Simulation summary

Ir-Ag-Cu-Al compound Ir2AgCuAl2 in #99 by mBEEF -> density of states within about 0.4 eV of the Fermi level 0.520 states/eV per atom
W5VN6 (tungsten vanadium nitride) in #156 by SCAN -> density of states within about 0.4 eV of the Fermi level 0.669 states/eV per atom
orthorhombic CoMnSi, under biaxial strain of +2% in the (001) plane by GGA-PBEsol -> density of states within about 0.4 eV of the Fermi level 0.689 states/eV per atom, spin polarisation near the Fermi level -20.15 %, largest spin moment on one atom 2.773 μB, energy relative to the unstrained cell 7.679 meV/atom, mean in-plane stress, positive in tension 5.420 GPa [measured: unstrained CoMnSi (Pnma): ordered moment 2.6 μB (for Mn, at 4.2 K, by neutron diffraction)]
Hf3ZrPd4Ge4 (hafnium zirconium palladium germanide) in #8, +1% axial strain along [100] at fixed cross-section by GGA-PBEsol -> density of states within about 0.4 eV of the Fermi level 0.268 states/eV per atom, energy relative to the unstrained cell 1.128 meV/atom, uniaxial stress, positive in tension 2.129 GPa
Co2Ti2SiGe in #6, Pm ordered phase, 58% dissimilar pairs by HSE -> density of states within about 0.4 eV of the Fermi level 0.500 states/eV per atom
Mg-Zr-Ga compound MgZrGa6 in #12, ordered C2/m structure by r²SCAN -> density of states within about 0.4 eV of the Fermi level 0.357 states/eV per atom, energy relative to the P4/mmm order -0.718 meV/atom
Fe3SnSe2 (iron tin selenide) in #194, in the Fe3SnTe2 lattice by LDA -> density of states within about 0.4 eV of the Fermi level 0.773 states/eV per atom, spin polarisation near the Fermi level -19.58 %, largest spin moment on one atom 2.554 μB, magnetocrystalline anisotropy (positive for an easy axis) 0.080 meV/atom, magnetocrystalline anisotropy per volume (positive for an easy axis) 0.656 MJ/m³, orbital moment of the most magnetic element 0.063 μB
Fe3Ru4Si in I4/mmm by HISS -> density of states within about 0.4 eV of the Fermi level 0.423 states/eV per atom, largest spin moment on one atom 3.698 μB
Nb4Se3S5 in #156 by rVV10 -> density of states within about 0.4 eV of the Fermi level 0.576 states/eV per atom, shear modulus (Hill average) 28.34 GPa, Young's modulus (Hill average) 70.11 GPa, energy relative to the Cm order with 58% unlike pairs 1.214 meV/atom, Poisson's ratio (Hill average) 0.237
Ta2Nb2Ru5Co in Cm, Cm order with 60% unlike pairs by r²SCAN -> density of states within about 0.4 eV of the Fermi level 0.578 states/eV per atom, energy relative to the Cm order with 80% unlike pairs -0.259 meV/atom
Ti12CO3N2 in #35 by HSE -> density of states within about 0.4 eV of the Fermi level 0.369 states/eV per atom
Au8In2SnPbSb4 in Cmmm by r²SCAN+SOC -> density of states within about 0.4 eV of the Fermi level 0.412 states/eV per atom
VSeS in #6, spin-unpolarized by r²SCAN+D3(BJ) -> density of states within about 0.4 eV of the Fermi level 0.674 states/eV per atom
TaNb2Ni2Al7 in Cm, -1% biaxial strain in the (100) plane by GGA-PBEsol -> density of states within about 0.4 eV of the Fermi level 0.601 states/eV per atom, energy relative to the unstrained cell 3.030 meV/atom, mean in-plane stress, positive in tension -3.263 GPa
Ti-Nb-Al compound Ti6NbAl5 in #10, sheared by +1.5% between the [100] and [010] axes by GGA-PBEsol -> density of states within about 0.4 eV of the Fermi level 0.837 states/eV per atom, energy relative to the unstrained cell 0.963 meV/atom, shear stress 1.348 GPa
SrCu4Sn2 in I4/mcm, +2.4% biaxial strain in the (001) plane by HSE12s -> density of states within about 0.4 eV of the Fermi level 0.259 states/eV per atom, mean in-plane stress, positive in tension 3.271 GPa